When AlIn3PSb3 in Amm2, orthorhombic (on the lattice of In3AlAsSb3) is calculated with PET-MAD-S 1.6 (machine-learned potential) (remark: without LO-TO splitting), the highest-frequency Γ mode without LO–TO splitting is 309 cm^-1.

We ran DFT-r2SCAN on rhombohedral aluminum carbide (-1.5% uniaxial strain along [1-100]) (remark: without LO-TO splitting) and found that its highest-frequency Γ mode without LO–TO splitting is 885 cm^-1. In experiments on Al4C3 (R-3m), the highest zone-centre phonon is 864 cm⁻¹ (the highest of six Raman-active modes, at room temperature, by Raman spectroscopy, on a powder).

We ran DFT-PBEsol on Li2RaPbSe4 in I-42m (on the lattice of Li2RaGeSe4) (remark: without LO-TO splitting) and found that its highest-frequency Γ mode without LO–TO splitting is 342 cm^-1.

When PdTi5 in Cmmm, orthorhombic is calculated with DFT-r2SCAN (remark: without LO-TO splitting), the highest-frequency Γ mode without LO–TO splitting is 277 cm^-1.

We ran DFT-HSE06 on SrMgScPt2 in I-4m2 (on the lattice of SrMgTiPt2) (remark: without LO-TO splitting) and found that its highest-frequency Γ mode without LO–TO splitting is 322 cm^-1.

When AuAlSe2 in R-3m is calculated with PET-OMat-S+D3(BJ) (machine-learned potential) (remark: without LO-TO splitting), the highest-frequency Γ mode without LO–TO splitting is 376 cm^-1.

When Au2Ag2SnSb in I4mm (on the lattice of Au2Cu2SnSb) is calculated with SevenNet-l3i5 (machine-learned potential) (remark: without LO-TO splitting), the highest-frequency Γ mode without LO–TO splitting is 198 cm^-1.

When niobium monoxide in Pm-3m, cubic is calculated with DFT-HSE06 (remark: without LO-TO splitting), the highest-frequency Γ mode without LO–TO splitting is 512 cm^-1.

We ran GFN1-xTB (tight binding) on S2Se4WZr2 in P3m1, trigonal (remark: doubtful: it relaxed to a cell whose proportions differ from the given one's by over 8%; without LO-TO splitting) and found that its highest-frequency Γ mode without LO–TO splitting is 287 cm^-1.

When Al2GaN3 in P63mc, hexagonal (at 8 GPa) is calculated with DFT-PBEsol (remark: without LO-TO splitting), the highest-frequency Γ mode without LO–TO splitting is 872 cm^-1.

We ran DFT-PBEsol on B2GeMgN4 in I-42m, tetragonal (+2.4% uniaxial strain along [100], other dimensions held) (remark: without LO-TO splitting) and found that its highest-frequency Γ mode without LO–TO splitting is 902 cm^-1.

When magnesium metastannate in P21/m, monoclinic (+1.5% biaxial strain in the (001) plane) is calculated with MACE-MPA-0+D3(BJ) (machine-learned potential) (remark: without LO-TO splitting), the highest-frequency Γ mode without LO–TO splitting is 696 cm^-1.